* tin(IV) selenide (SnSe2) (space group I-42d, #122): HSE06 calculated minimum vertical band gap 2.200 eV [expt.: SnSe2 (CdI2 type, P-3m1): smallest direct gap 1.97 eV (single crystal, 77 K, allowed direct transitions, optical absorption edge)]
* TiSiO4 (space group P321): LDA (remark: without LO-TO splitting) highest optical phonon frequency at Γ 1151 cm-1
* Sn3S5Se (space group P3m1, #156), ε_biax = -1.5% in the (0001) plane: LDA calculated E_g 0.60 eV
* cubic BZO (space group Pm-3m, #221), initial space group Amm2: PBEsol enthalpy of formation -3.40 eV per atom [expt.: formation enthalpy -1779.5 kJ/mol, or -3.6886 eV/atom (298 K)]
* Ti2Zr3Al (space group R32, #155): PET-OMat-S (machine-learned potential) second-order elastic constant C44 38.45 GPa
* Eu2Ni5Cu5 (space group Pmmm): PBE+U net magnetic moment μ 1.14 Bohr magnetons per atom
* ZrTiSe4 (space group P-4m2, #115): PET-MAD-S 1.6 (machine-learned potential) atomic volume 23.2 Å³/atom [expt.: ZrTiSe4 (P2/m): volume 23.13 Å³/atom (diffraction)]
* P4O3S3 (space group C2, #5): MACE-MPA-0+D3(BJ) (machine-learned potential) (remark: without LO-TO splitting) highest optical phonon frequency at Γ 664 cm-1
* In3AlO6 (space group R3, #146), ε_biax = +0.5% in the (11-20) plane: PBEsol calculated E_g 1.68 eV
* GeSi3O8 (space group P2/m, #10), ε_biax = +1% in the (010) plane: PBEsol distance from Ge to its farthest first-shell neighbor 1.954 Å, out-of-plane strain ε_⊥ for the (010) orientation -0.529 %
* TaNb4C5 (space group R-3m, #166): PET-OMat-S (machine-learned potential) atomic volume 11.4 Å³/atom
* aluminum nitride (AlN), uniaxial strain ∥ [11-20]: +0.8%: PBEsol length of lattice vector a 3.114 Å, c-axis lattice parameter 4.975 Å, mass density 3.241 g/cm^3, average nearest-neighbour interatomic distance 1.893 Å, distance from nitrogen to the closest atom in its first coordination shell 1.893 Å, distance from N to its farthest first-shell neighbor 1.905 Å [expt.: unstrained AlN (P63mc): a = 3.112, c = 4.982 Å (300 K); unstrained AlN (wurtzite, P63mc): density 3.2 g/cm³ (technical-grade ceramic, approximate guide value)]
* Co5PdNi (space group Cm, #8), ε_biax = -2% in the (001) plane: PBE net magnetic moment μ 1.34 Bohr magnetons per atom
* aluminum antimonide (AlSb), uniaxial strain ∥ [110]: -1.6%: PBE+D3(BJ) ΔE vs. the undeformed cell 1.884 meV per atom, uniaxial normal stress (compression negative) -1.291 GPa
* Ba3Zr2SnO9 (space group P4/mmm), at 4 GPa: r2SCAN length of lattice vector a 4.158 Å, c-axis lattice parameter 12.41 Å, mass density 6.633 g/cm^3, average nearest-neighbour interatomic distance 2.237 Å
* LiAg2Cd (space group Fm-3m, #225): PBE second-order elastic constant C44 31.73 GPa, Poisson's ratio ν_H in the Hill approximation 0.419
* Cu2GaAlO4 (space group P-3m1), +2% biaxial strain in the (0001) plane: PBEsol electron effective mass 0.54 m0
* MnFePt2 (space group I-4m2, #119), uniaxial strain ∥ [001]: -1%: PBE atomic volume 14.2 Å³/atom
* Cs2Pb2Cl3Br3 (space group P-4m2, #115), at 1 GPa: r2SCAN calculated minimum vertical band gap 2.045 eV [expt.: CsPbBr1.5Cl1.5 (alloy, Pnma) at ambient pressure: band gap 2.72 eV]
* LiAgCl2 (space group P4/mmm): PBEsol (remark: without LO-TO splitting) highest optical phonon frequency at Γ 210 cm-1
* Hf4Se3S5, two-dimensional (2D) nanosheet, both in-plane lattice constants changed by +2.4%: RPBE calculated minimum vertical band gap 1.052 eV
* CuSn2ZnO4 (space group P4mm, #99), at 8 GPa: r2SCAN+rVV10 atomic volume 12.5 Å³/atom
* Zn2SnGeO6 (space group R3, #146): PBEsol (remark: doubtful: it includes the strain energy of another functional's geometry) enthalpy of formation -1.63 eV per atom
* Co4MgPb (space group P-6m2, #187), at 10 GPa: EAM (force field) atomic volume 15.0 Å³/atom
* LaLuY2O6 (space group Pm, #6), uniaxial strain ∥ [010]: -3%: PBEsol ΔE vs. the undeformed cell 3.244 meV per atom, uniaxial normal stress (compression negative) -2.600 GPa
* TlGaBi2 (space group P-4m2, #115), cell parameters taken from InGaBi2: TPSS average v_F 6.540 10⁵ m/s
* Mg3PAs (space group Cmme, #67): PET-MAD-S 1.6 (machine-learned potential) (remark: without LO-TO splitting) highest optical phonon frequency at Γ 380 cm-1
* Ga3Al3AsP5 (space group P1, #1), at 2 GPa: GLLB-SC electron effective mass 0.36 m0
* In5P2AsSb2 (space group Cm, #8): PET-OMAD-S (machine-learned potential) enthalpy of formation -0.13 eV per atom
* ZnSnCTe (space group I2_12_12_1, #24), ε_biax = -2% in the (001) plane: PBE distance from Sn to its farthest first-shell neighbor 2.205 Å, out-of-plane strain ε_⊥ for the (001) orientation 1.764 %
* Fe4O3F5 (space group Amm2): PBEsol highest spin moment of any atom 3.734 Bohr magnetons
* GeHfO4 (space group Cmmm, #65), uniaxial strain ∥ [001]: -0.8%: HSE06@PBE calculated E_g 3.21 eV